Calculations on Ca4PTe2Cl (I4/mmm) with LDA (VWN) (remark: doubtful) yield a reciprocal of the direction-averaged inverse hole effective mass of 0.728 m_0.
Calculations on Ni3Cu (P4/mmm) with mBEEF yield a formation energy of 0.0 eV/atom.
With HSE, we obtain for Na2CaHfTe4 (P2/m) ((001) plane strained biaxially by -0.8%) a lowest zone-centre optic mode frequency (negative when imaginary) of 48.33 cm-1.
Calculations on In5AlN6 (P3m1) with optB88-vdW (remark: doubtful: it includes the strain energy of another functional's geometry) yield a formation energy of -0.4 eV/atom.
Calculations on Y2Pt3PdSi2 (P3m1) with PET-OMAD-S (machine-learned potential) (remark: without LO-TO splitting) yield a highest optical phonon frequency at Γ of 289 cm-1.
With r2SCAN+D4, we obtain for Sr2BiSbO6 (C2/m) a conduction-band effective mass of 0.44 m_0.
With MACE-MPA-0 (machine-learned potential), we obtain for Ca2BiSbO6 (R-3) an atomic volume of 15 Å3/atom.
Calculations on Sr2AuSb (P4/mmm) with r2SCAN+D3(BJ) (remark: doubtful: it includes the strain energy of another functional's geometry) yield a formation energy of -1.0 eV/atom.
Calculations on Hg2Cd2Se3Te (Pm) with r²SCAN yield an atomic volume of 31 Å3/atom.
Calculations on Sn3S4Se2 (C2/m) with rev-vdW-DF2 yield an atomic volume of 25 Å3/atom.
Calculations on ZnO (F-43m) with GGA-PBEsol (remark: without LO-TO splitting) yield a highest optical phonon frequency at Γ of 385 cm-1. In the lab, ZnO (P63mc) shows a highest zone-centre phonon of 551.7 cm⁻¹ (single crystal, 10 K, inelastic neutron scattering).
Calculations on Zr3As4 (I-43d) with r²SCAN yield a lowest zone-centre optic mode frequency (negative when imaginary) of 96.24 cm-1.